HSE06@PBE gives cubic rubidium hexabromotellurate(IV) a calculated band gap of 2.58 eV. In experiments on it, the optical gap is 2.0 eV (300 K, diffuse reflectance).
DFT-HSE06 predicts that tetragonal HfCo$_3$Al$_2$ [P4/mmm, no. 123] has a calculated band gap of 0.00 eV.
PBEsol+DMFT gives MnReIr10 [C2/m] a calculated band gap of 0.00 eV.
DFT-r2SCAN predicts that monoclinic YAs$_2$P [Pm, no. 6] has a calculated band gap of 0.00 eV.
r2SCAN+D3(BJ) predicts that triclinic NaAlP$_2$Se$_3$S$_3$ [P1, no. 1] has a calculated band gap of 2.59 eV.
r2SCANh gives monoclinic BaAgBiTe$_3$ [P2$_1$/m, no. 11] a calculated band gap of 1.38 eV.
DD-r2SCANH gives orthorhombic Ba$_5$P$_4$ [Cmce, no. 64] (+3% biaxial strain in the (001) plane) a calculated band gap of 1.78 eV.
DFT-HSE06 gives Ti2VGe2Si4 [C222] a calculated band gap of 0.00 eV.